Calculated properties

At the DFT-PBE level, wurtzite CdTe in P63mc (B4-type starting model) shows an elastic stiffness coefficient c33 of 63.48 GPa, an elastic stiffness coefficient c44 of 11.33 GPa, a Voigt-Reuss-Hill Poisson ratio ν_VRH of 0.333, an isotropic aggregate V_P of 3.105 km/s, a transverse elastic wave velocity in the polycrystal of 1.554 km/s and a Debye temperature from elastic constants of 157.3 K. Measurements on CdTe (cubic, F-43m) find a Debye temperature of 162 K (300 K). Measurements on CdTe (zincblende, F-43m) find a Poisson's ratio of 0.41, a longitudinal speed of sound of 3.35 km/s and a transverse speed of sound of 1.7 km/s (300 K). According to PET-OMat-S (machine-learned potential), MnNi in Amm2 (+1% strain applied along the [010] axis) has a volume per atom of 10.8 Å³ per atom. In experiments on unstrained MnNi (P4/mmm), the volume is 11.89 Å³/atom (diffraction). At the DFT-PBEsol level, an atomically thin sheet of SnPtTe4 shows a calculated VBM–CBM gap of 0.00 eV. According to PW91, YTaO4 in P-4m2 (remark: doubtful) has an electron band mass of 0.70 m_e. At the DFT-PBEsol level, Co3GeSi2 in Cmmm (biaxially strained by +2% in the (010) plane) shows a DOS within ~0.2 eV of E_F of 0.894 states/eV per atom, a spin polarisation in the vicinity of the Fermi level of -54.98 %, a largest atomic spin magnetic moment of 0.583 μ_B, a strain energy E_s of 5.743 meV atom⁻¹ and a mean in-plane stress σ_∥ (positive = tensile) of 3.959 GPa. At the DFT-PBEsol level, HfSn3Se8 in Cmmm shows a volume per atom of 25.2 Å³ per atom. According to DFT-PBE, SrAl2SnO6 in R32 has an electron band mass of 0.24 m_e. According to DFT (LDA), TiNbGe2Si2 in C2 has a DOS within ~0.2 eV of E_F of 0.282 states/eV per atom. According to DFT (LDA), GeSiCSn in Cm (5 GPa) has a volume per atom of 16.8 Å³ per atom. At the WC level, ordered Ga0.2Al0.8Sb in Cm (remark: doubtful: it includes the strain energy of another functional's geometry) shows a ΔE_f of -0.14 eV/atom. At the DFT-PBEsol level, VSi in Cmmm shows a DOS within ~0.2 eV of E_F of 0.725 states/eV per atom. At the DFT-PBE level, TiLuSc2O6 in R32 shows a largest atomic spin magnetic moment of 0.785 μ_B. At the DFT-PBEsol level, PdPb2 in I4/mcm shows a volume per atom of 22.9 Å³ per atom. Experiment gives it a volume of 22.95 Å³/atom (diffraction). According to PBEsol+SOC, TlSe in P63/mmc has a DOS within ~0.2 eV of E_F of 0.513 states/eV per atom and a mean Fermi speed of 5.460 10⁵ m/s. At the DFT (r2SCAN) level, Si2HfMo2N5 in R3m (constrained to the Si2VMo2N5 lattice) shows a DOS within ~0.2 eV of E_F of 0.287 states/eV per atom. At the DFT (r2SCAN) level, ordered Hf0.5Zr0.5O2 in Pc (biaxially strained by -1.5% in the (001) plane) shows a volume per atom of 11.0 Å³ per atom.